{"formula": "ScBN2", "sg": "P3m1", "xc": "PBEsol", "harmonic mean of the directional hole effective masses [m_e]": 0.961}
{"formula": "PdSeS", "sg": "Pca21", "case": "(001) in-plane biaxial strain of +1%", "xc": "rev-vdW-DF2", "remark": "doubtful", "DOS within ~0.4 eV of E_F [states/eV per atom]": 0.250}
{"formula": "Pd2Ni2Si3Ge", "sg": "Pm", "xc": "PET-OMat-S (machine-learned potential)", "bulk modulus B_0 [GPa]": 142}
{"formula": "SnZrBa2O6", "sg": "Fm-3m", "xc": "SCAN", "E_f [eV/atom]": -3.1}
{"formula": "AlGa2N3", "sg": "P3m1", "case": "ordered P3m1 structure with 33% unlike-atom pairs", "xc": "PW91", "calculated band gap [eV]": 2.5, "experiment": "AlGa2N3 (alloy, P63mc): band gap = 4.09 eV (film, photoluminescence peak)"}
{"formula": "SnPbSeTe", "sg": "R3m", "xc": "HSE06", "calculated lowest direct bandgap [eV]": 0.605}
{"formula": "ZrHf3O8", "sg": "P-42m", "xc": "PET-OMat-S+D3(BJ) (machine-learned potential)", "volume [Å^3/atom]": 11}
{"formula": "Si2CO2", "sg": "I-4m2", "xc": "LDA", "volume [Å^3/atom]": 10}
{"formula": "InSc3YN5", "sg": "R3m", "xc": "AM05", "remark": "doubtful: it includes the strain energy of another functional's geometry", "E_f [eV/atom]": -1.7}
{"formula": "VNa3P2", "sg": "Ibam", "xc": "PBE", "lattice parameter a [angstrom]": 6.703, "unit-cell edge length b [angstrom]": 13.23, "lattice parameter c [angstrom]": 5.892}
{"formula": "PtMo", "sg": "P4/mmm", "xc": "PBE", "volume [Å^3/atom]": 16}
{"formula": "TiGeO4", "sg": "Cmmm", "xc": "PBE", "bulk modulus B_0 [GPa]": 204}
{"formula": "AlAuO2", "sg": "P4/mmm", "xc": "r²SCAN+D3(BJ)", "average v_F [10⁵ m/s]": 1.885}
{"formula": "Zn3S2Te", "sg": "P3m1", "case": "under biaxial strain of +2% in the (0001) plane, other dimensions fixed", "xc": "LDA", "calculated band gap [eV]": 0.2}
{"formula": "B2 RuTi", "sg": "Pm-3m", "xc": "PBEsol", "density [g/cm3]": 8.758, "mean nearest-neighbour distance [angstrom]": 2.637, "lattice parameter a [angstrom]": 3.045, "mean distance between the titanium site and the 8 closest atoms [angstrom]": 2.637, "experiment": "a = 3.067 Å (B2)"}
{"formula": "Ga4Na", "sg": "I4/mmm", "case": "(001) in-plane biaxial strain of -1.2%", "xc": "PBEsol", "lattice parameter a [angstrom]": 4.151, "density [g/cm3]": 5.145, "d_min(Na–first shell) [angstrom]": 3.188, "relative change in the (001) interplanar spacing [%]": 0.494, "experiment": "unstrained Ga4Na (I4/mmm): a = 4.223, c = 11.19 Å (diffraction)"}